crystal & space group & case & functional & remark & result & measured \\
\hline
LaBe2N2 & I4/mcm & - & r²SCAN+rVV10 & - & density 5.21 g/cm³; energy above competing phases 31 meV/atom; cohesive energy 5.59 eV/atom; states at Fermi level 0.22 per eV per atom & - \\
Mg7Ti9N16 & P2/m & - & r2SCAN meta-GGA & - & volume 9.7 Å³/atom & - \\
LiHg2Cd4Ga & I4/mcm & - & r2SCAN meta-GGA & - & density 9.01 g/cm³; energy above competing phases 57 meV/atom; cohesive energy 1.26 eV/atom; states at Fermi level 0.29 per eV per atom & - \\
CdGa2GeAs4 & I-42m & - & r2SCAN meta-GGA & - & net magnetic moment 0.00 μB/atom & - \\
Ca2(O2)Cl2 & P-3m1 & - & HSE06 hybrid DFT & - & theoretical least direct gap 5.60 eV & - \\
cubic K3Bi & - & - & r²SCAN+rVV10 & - & volume 38.7 Å³/atom & K3Bi (P63/mmc): volume 45.17 Å³/atom (diffraction) \\
SiP & I4/m & - & r2SCAN meta-GGA & - & formation energy -0.15 eV/atom & SiP (Cmc21): formation enthalpy -62 kJ/mol (298 K, relative to white phosphorus) \\
Bi2ThO4F2 & Cmcm & - & HSE06 hybrid DFT & - & theoretical least direct gap 4.20 eV; density 9.17 g/cm³; energy above competing phases 37 meV/atom & - \\
Sr3CaB8O16 & P2 & (101) face & r2SCAN meta-GGA & - & surface energy 0.68 J/m2 & - \\
K2LiVO4 & P212121 & - & DFT (PBEsol) & - & formation energy -2.28 eV/atom & - \\
PtSiS3 & C2/m & - & r²SCAN+rVV10 & - & volume 20.9 Å³/atom & - \\
Ba2Ge & Pnma & (001) face & r2SCAN meta-GGA & - & surface energy 0.44 J/m2 & - \\
NaScTi15O32 & Pm & - & B3LYP, of the electrons alone, at long wavelengths & - & birefringence 0.063; refractive index 2.230 & - \\
MgIn6As4Se4 & P-42m & - & r²SCAN+rVV10 & - & formation energy -0.61 eV/atom & - \\
Bi2NiO6 & Pbcn & - & HSE06 hybrid DFT & - & theoretical least direct gap 0.44 eV & - \\
ThSi2-type BaGe2 & - & - & r2SCAN meta-GGA & - & bulk modulus 44 GPa & - \\
MgNiMnF6 & P42nm & temperature: 300 & r²SCAN+U & without scattering by spins & lattice thermal conductivity in its best direction at 300 K by the Boltzmann equation in r2SCAN+U 9.51 W/(m K); mean lattice thermal conductivity with one isotope of each element at 300 K by the Boltzmann equation in r2SCAN+U 8.29 W/(m K); lattice thermal conductivity along a at 300 K by the Boltzmann equation in r2SCAN+U 7.54 W/(m K); lattice thermal conductivity along b at 300 K by the Boltzmann equation in r2SCAN+U 7.54 W/(m K); lattice thermal conductivity along c at 300 K by the Boltzmann equation in r2SCAN+U 9.51 W/(m K) & - \\
β-SiC & - & - & TASK & - & theoretical band gap 1.99 eV & band gap 2.4 eV (3C, zincblende, 298 K) \\
In2Al3BiSb4 & R3m & wavelength: 980, thickness: 1000, diameter: 20, bias: 1, gap: HSE06, bands: hse06 & a photodiode's simulation (drift-diffusion, with HSE06's gap and carriers and r²SCAN's spectrum) & - & photodiode bandwidth 47.67 GHz; quantum efficiency at 980 nm 86 %; bandwidth-efficiency product 41.09 GHz; saturation current density 4175.4 A/cm² & - \\
Ca2Zr3O8 & C2/m & - & r²SCAN0 & - & theoretical least direct gap 6.72 eV; density 4.35 g/cm³; energy above competing phases 64 meV/atom & - \\
PbThTeO6 & P212121 & - & r2SCAN meta-GGA & - & formation energy -2.15 eV/atom & - \\
BaPr3Cu4 & Pmmm & element: Ba & a learned potential, harmonic, on a structure that the potential relaxed and DFT didn't & - & lowest optical phonon at Γ (negative if imaginary) by a learned potential 34 cm⁻¹; highest phonon at Γ without the LO shift by a learned potential 208 cm⁻¹; lowest phonon among the waves that double the cell (negative if imaginary) by a learned potential 16 cm⁻¹; most imaginary phonon (negative, or 0 if there is none) by a learned potential 0 cm⁻¹; top of the phonon spectrum by a learned potential 218 cm⁻¹; mean phonon frequency by a learned potential 103 cm⁻¹ & - \\
Hf4C3 & C2/m & - & r2SCAN meta-GGA & - & net magnetic moment 0.00 μB/atom & - \\
Hf3InC & Pm-3m & - & r²SCAN+rVV10 & - & net magnetic moment 0.00 μB/atom & - \\
Mg2PbN & P63/mmc & - & r2SCAN meta-GGA & - & spin polarisation of the current, negative for the minority spin 0.00 %; lowest plasma frequency of any direction 2.08 eV; highest plasma frequency of any direction 7.30 eV; resistivity times mean free path 14.8 10⁻¹⁶ Ω m²; resistivity times mean free path, along the best axis 10.8 10⁻¹⁶ Ω m²; resistivity times mean free path, along the worst axis 56.6 10⁻¹⁶ Ω m² & - \\
BaLaThCu3Sb4 & P1 & - & strained cells' levels (r²SCAN, without spin-orbit coupling) & - & holes' deformation potential 1.1 eV & - \\
ZrN & P63/mmc & - & r2SCAN meta-GGA & - & bulk modulus 258 GPa & ZrN (Fm-3m): bulk modulus 216 GPa (single crystal, from measured single-crystal elastic constants) \\
TiNb2 & P21/m & - & r²SCAN+rVV10 & - & volume 17.5 Å³/atom & - \\
HgMnO3 & R-3c & - & r2SCAN meta-GGA & - & net magnetic moment 0.00 μB/atom & - \\
WTc4Si3 & I4/mcm & (112) face & r2SCAN meta-GGA & - & surface energy 2.33 J/m2 & - \\
TiMo3N4 & P-6m2 & - & HSE06 hybrid DFT & - & net magnetic moment 0.00 μB/atom & - \\
YBO3 & R-3c & temperature: 300, grain: 20 & Boltzmann equation in PET-MAD, on a structure that the potential relaxed and DFT didn't & - & mean lattice thermal conductivity in grains of 20 nm at 300 K by the Boltzmann equation in a learned potential 3.71 W/(m K) & - \\